AsGa6P5 (space group P-4m2), +1% strain along [100], no Poisson relaxation | GLLB-SC | directional harmonic mean hole mass ⟨1/m_h*⟩⁻¹: 0.223 m0
half-Heusler PdSnZr | DFT (PBE) (remark: without LO-TO splitting) | highest-frequency Γ mode without LO–TO splitting: 188 1/cm
KO6ScZr2 (space group Amm2) | mBJ | electron band mass: 1.67 m0
AlAsIn2P2 (space group P3m1) | optB88-vdW | formation enthalpy: -0.35 eV atom⁻¹
O2Si (space group C2/c), +1.6% strain along [001], no Poisson relaxation | PW91 (remark: doubtful) | directional harmonic mean hole mass ⟨1/m_h*⟩⁻¹: 2.381 m0
B2NP (space group R3m), ordered Pm structure with 50% unlike-atom pairs | HSEsol (remark: doubtful: it includes the strain energy of another functional's geometry) | total-energy difference E − E(ordered R3m): 0.015 meV/atom
S2Zr (space group P21/c) | DFT (PBE) | V/N: 20.7 Å3/atom
NiPd (space group P-6m2), (10-10) biaxial strain, ε_∥ = +2.25%, ε_⊥ = 0 | AM05 | DOS within ~0.2 eV of E_F: 2.016 states/eV per atom | avg. Fermi velocity v_F: 2.113 10⁵ m/s | spin polarization near E_F: -82.48 % | maximum site-projected spin moment: 0.889 μ_B | strain energy E_s: 17.42 meV/atom | mean in-plane stress σ_∥ (positive = tensile): 9.211 GPa
PtCoNi2Si8 (space group Cm) | DFT (PBE) | DOS within ~0.4 eV of E_F: 0.201 states/eV per atom
Fe4Co5Pt (space group Cmmm), +1% uniaxial strain along [001], other dimensions held | DFT-LDA | magnetic moment: 1.92 Bohr magnetons per atom
HfNiSi2 (space group Pmm2), at 10 GPa | PET-MAD-S 1.6 (machine-learned potential) | V/N: 13.7 Å3/atom
InNbO2S2 (space group P21), (001) plane strained biaxially by +0.8% | HSE06@PBE | calculated lowest direct band-gap energy E_dir: 2.980 eV
O6Si2Ti (space group C2), +2% [010] uniaxial strain | GW (G0W0@PBE) | calculated lowest direct band-gap energy E_dir: 7.368 eV
rutile-type O2Zr (space group P42/mnm) | SevenNet-0 (machine-learned potential) | V/N: 13.4 Å3/atom [expt.: O2Zr (P21/c): volume 11.74 Å³/atom (diffraction)]
Hf2CoNi3Si4 (space group C222), -2.25% biaxial strain in the (100) plane, other dimensions held | DFT (PBE) | mean NN distance: 2.342 Å | minimum first-shell distance around Ni: 2.226 Å | longest Ni bond length in the first coordination shell: 2.235 Å
L12 NiPt3 | DFT (PBE) (remark: not the ground state) | formation enthalpy: -0.07 eV atom⁻¹
OSn (space group F-43m) | SCAN (remark: doubtful: the cell is unstable against strain in DFT) | elastic constant C11: 71.85 GPa | elastic constant C12: 70.77 GPa | elastic constant C44: -41.10 GPa
rutile GeO2 (space group P42/mnm) | DFT-LDA (remark: doubtful: it includes the strain energy of another functional's geometry) | ΔE relative to Fd-3m: -373.9 meV/atom
In5Zn (space group R32) | DFT (PBEsol) | V/N: 24.1 Å3/atom
alpha-AlLiO2, +1.6% [1-100] uniaxial strain | HSE06@PBE | calculated lowest direct band-gap energy E_dir: 7.857 eV
Ti2NbCN2 (space group Imm2) | PET-MAD-S 1.6 (machine-learned potential) | formation enthalpy: -1.49 eV atom⁻¹
ordered GaSe0.25S0.75 (space group P3m1) | DFT-LDA | electron band mass: 0.15 m0
CSi2 (space group Imm2) | DFT (PBE) | V/N: 13.1 Å3/atom
In2Na (space group I4/mmm) | DFT (PBEsol) | V/N: 25.5 Å3/atom
LiSbTe2 (space group P-3m1), -2% uniaxial strain along [0001] | DFT (PBEsol) | lowest optical phonon frequency at Γ (imaginary shown as negative): 70.82 1/cm
Hf3S5Se (space group P3m1) | DFT (PBE) | directional harmonic mean hole mass ⟨1/m_h*⟩⁻¹: 0.305 m0
ordered Hf0.5Zr0.5 (space group P-6m2), under an applied pressure of 3 GPa | MACE-MPA-0 (machine-learned potential) (remark: without LO-TO splitting) | highest-frequency Γ mode without LO–TO splitting: 100 1/cm
AlN6Sc4Y (space group C2/m) | DFT (PBE) | bulk modulus B: 189 GPa
t-HfO2 | SCAN | formation enthalpy: -3.88 eV atom⁻¹ [expt.: HfO2 (phase not stated): formation enthalpy -1110 kJ/mol]
HfMoN3Nb (space group Imm2), under an applied pressure of 16 GPa | DFT (PBE) | DOS within ~0.2 eV of E_F: 0.372 states/eV per atom
CdS3Zn2 (space group R3), (0001) plane strained biaxially by -2% | DFT (PBE) | unit-cell parameter a: 6.720 Å | length of lattice vector c: 19.76 Å | ρ_calc: 4.374 g/cm3 | mean NN distance: 2.373 Å | minimum first-shell distance around Zn: 2.319 Å | longest Zn bond length in the first coordination shell: 2.403 Å
Ga2LaMn (space group P4/mmm), (001) plane strained biaxially by +1.2% | DFT (PBE) | magnetic moment: 0.85 Bohr magnetons per atom